Calculated properties

- Bi3 Sb3 Sc10 in P-62m, hexagonal: r2SCAN meta-GGA formation energy per atom -0.82 eV/atom
- As4 Ba2 Mg2 U1 in C2/m, monoclinic: r²SCAN+rVV10 abs(m_spin) on U (SOC) 2.00 μ_B
- Cs2 F12 Ra1 Zn3 in R-3m, rhombohedral: r2SCAN meta-GGA average Bader charge of Cs 0.95 e, average Bader charge of Ra 1.78 e, average Bader charge of Zn 1.67 e, average Bader charge of F -0.72 e
- Ca2 Pd1 Pt1 in Fm-3m, cubic: r2SCAN meta-GGA electron occupation of the 4d subshell per palladium atom 9.7, occupied Pd 4d band center relative to the Fermi level -2.56 eV, electron occupation of the 5d subshell per platinum atom 9.5, occupied Pt 5d band center relative to the Fermi level -2.73 eV
- hexagonal LiI: HSE06 hybrid DFT calculated band-gap energy 5.48 eV [experiment: LiI (P63mc): optical gap 6.12 eV (film, exciton spectrum)]
- Nb1 Ni1 Zn1 in P63/mmc, hexagonal: r2SCAN meta-GGA electron occupation of the 4d subshell per niobium atom 4.7, occupied Nb 4d band center relative to the Fermi level -2.67 eV, electron occupation of the 3d subshell per nickel atom 8.9, occupied Ni 3d band center relative to the Fermi level -2.19 eV, electron occupation of the 3d subshell per zinc atom 9.9, occupied Zn 3d band center relative to the Fermi level -7.65 eV
- Ag2 Al3 Zn2 in C2/m, monoclinic: r2SCAN meta-GGA (ρλ)_max (worst transport axis) 18.0 ×10⁻¹⁶ Ω m²
- Ga2 In6 Mg3 in I4/mmm, tetragonal: r2SCAN meta-GGA (ρλ)_max (worst transport axis) 31.6 ×10⁻¹⁶ Ω m²
- Cl8 Np1 Pb2 in C2/m, monoclinic: r²SCAN+rVV10 density of states effective mass for electrons 8.5 m_e, effective density of states for electrons at T = 300 K 6.2e+20 cm⁻³, energy separation to the next conduction band of the same spin 0.00 eV, exchange splitting between the conduction band minima of the two spin channels 0.59 eV, valence-band hole effective mass 9.2 m_e, m*_DOS,h 6.0 m_e
- Ba1 Ge1 In1 in P3m1, trigonal: r2SCAN meta-GGA elastic shear modulus 29.5 GPa, Young's modulus of elasticity 70.9 GPa, Poisson ratio 0.20, density ρ 5.66 g/cm3, inverse volume compressibility 38.9 GPa, A^U 0.57
- Ni4Ir in I4/m: r2SCAN meta-GGA (remark: metallic, and in good metals electrons carry most of the heat) Pugh's ductility index (B/G) 2.26, longitudinal sound velocity 5.53 km/s, transverse speed of sound 2.92 km/s, average sound velocity 3.26 km/s, T_D 431 K, minimum lattice thermal conductivity 1.2 W m-1 K-1
- Co1 F6 K1 Rh1 in P312, trigonal: r²SCAN+U VBM offset between the two spin channels 0.03 eV, energy of the other spin channel's band edge above the conduction band minimum 0.02 eV
- Nb1 Ta1 Zn4 in F-43m, cubic: r2SCAN meta-GGA intensity reflection coefficient at 450 nm 46 %, intensity reflection coefficient at 550 nm 50 %, intensity reflection coefficient at 633 nm 52 %, intensity reflection coefficient at 650 nm 52 %
- Co1 Fe1 Ti1 Zn1 in Pmmm, orthorhombic: r2SCAN meta-GGA real part of the relative permittivity at 633 nm 6.4, imaginary part of the dielectric function at 633 nm 26
- Cs2 Fe1 Li3 O4 in Ibam, orthorhombic: r²SCAN+U m_h* along b 20 m_e, a-axis hole mass m_h,a 27 m_e, hole effective mass along [001] 43 m_e
- Cl1 In1 O3 Te1 in P21/c, monoclinic: HSE06 hybrid DFT calculated band-gap energy 4.44 eV
- Mg4 S5 Sc1 in I4/mmm, tetragonal: r2SCAN meta-GGA formation energy per atom -1.73 eV/atom
- Ir2 Sn2 Zn3 in P63/mmc, hexagonal: r2SCAN meta-GGA formation energy per atom -0.28 eV/atom
- Al15 Ba2 Mg2 in R-3m, rhombohedral: r2SCAN meta-GGA real part of the relative permittivity at 633 nm -25, imaginary part of the dielectric function at 633 nm 29
- Au2 Cu1 Zn1 in I4/mmm, tetragonal: r2SCAN meta-GGA electronic DOS at the Fermi energy 0.26 per eV per atom
- Pd1 Sb1 Y1 in P63mc, hexagonal: r2SCAN meta-GGA ε″ (interband, 3 eV) 15, ε″ (interband, 5 eV) 10
- Zr3Te4S2 in P3m1: r²SCAN+rVV10 mean atoms-in-molecules (AIM) basin volume for Zr 14.2 Å³, mean atoms-in-molecules (AIM) basin volume for Te 38.0 Å³, mean atoms-in-molecules (AIM) basin volume for S 29.9 Å³
- Al3 In1 La2 in Fmmm, orthorhombic: r2SCAN meta-GGA real part of the relative permittivity at 633 nm 3.7, imaginary part of the dielectric function at 633 nm 16
- As1 Co1 Cu1 in P4/nmm, tetragonal: r2SCAN meta-GGA average Bader charge of Co 0.10 e, average Bader charge of Cu 0.28 e, average Bader charge of As -0.38 e
- As1 P2 Pd8 in C2/m, monoclinic: r2SCAN meta-GGA width of the hyperbolic region 0.00 eV, absorptive part ε_2 of the interband dielectric function averaged from 800 to 2500 nm 34
- C15 NbCr2 in Fd-3m: r2SCAN meta-GGA CIELAB lightness L* 85, a* coordinate in CIELAB color space -3, CIE 1976 b* coordinate 3, chroma C* 4
- ZrCoGe in P-62m: r2SCAN meta-GGA formation energy per atom -0.67 eV/atom
- Ti2MoCo in P4/mmm: r2SCAN meta-GGA magnetic moment per atom 0.00 μ_B/atom
- La3 Ni1 Zn1 in C2/m, monoclinic: r2SCAN meta-GGA Zn–Zn nearest-neighbor distance 2.46 Å, Ni–Ni nearest-neighbor distance 2.70 Å, closest La–Ni contact distance 2.90 Å, La–La nearest-neighbor distance 3.20 Å
- F5 O1 Ru2 in P3121, trigonal: HSE06 hybrid DFT largest absolute integrated magnetization in any Ru atomic sphere 0.80 μ_B, largest absolute integrated magnetization in any O atomic sphere 0.29 μ_B
- Nb3N in Pnma: r2SCAN meta-GGA electronic DOS at the Fermi energy 0.30 per eV per atom
- S3 Sr1 U1 in Pnma, orthorhombic: r2SCAN meta-GGA energy above hull (E_hull) 23 meV/atom, E_coh per atom 5.31 eV/atom, density ρ 5.72 g/cm3, formation enthalpy with spin-orbit coupling -2.096 eV/atom